| Compound | Symmetry | Case | measured | Method | Result |
|---|---|---|---|---|---|
| tungstenite (tungsten disulphide) | P63/mmc, No. 194 | (0001) slab | WS2 (R3m): ionisation energy = 5.74 eV (film, 1 layer), electron affinity = 3.62 eV (film, 1 layer, inverse photoemission with UPS) | HSE06, as a correction to r²SCAN+rVV10 | ionisation energy by HSE06 5.47 eV; electron affinity by HSE06 at the most stable face 3.94 eV |
| zinc-blende aluminium arsenide | - | - | volume = 22.67 Å³/atom (diffraction) | LDA | volume 22.3 Å³/atom |
| ZnAlPS | R3m | V on Al's site | - | the study of a defect (r²SCAN, against HSE06's band edges) | defect's formation energy in mid-gap, under the growth that favours it 1.48 eV |
| orthorhombic lanthanum orthotantalate(010) | - | - | - | r²SCAN | ionization energy 6.52 eV |
| Cu2GeTe2Se(13-3) | Cc, No. 9 | - | - | r²SCAN | surface energy 0.35 J/m2 |
| Zr2GaSb3 | P-4m2, No. 115 | - | - | r²SCAN+rVV10 | elongation of the equilibrium shape 1; flatness of the equilibrium shape 1.23; share of the equilibrium shape on its main form of face 25 %; mean surface energy of the equilibrium shape 1.24 J/m²; formation energy of a 5 nm particle -0.469 eV per atom; sphericity of the equilibrium shape 0.95 |
| Zr8Ge7MoO32 | I-4, No. 82 | - | - | r²SCAN | net magnetic moment 0.00 μB/atom |
| CuPt-ordered InGaP2 | R3m | - | - | r²SCAN | binding energy of a hydrogen-like donor 10.4 meV; orbital radius of a hydrogen-like donor 55.7 Å; static permittivity that screens a point charge 12.3 |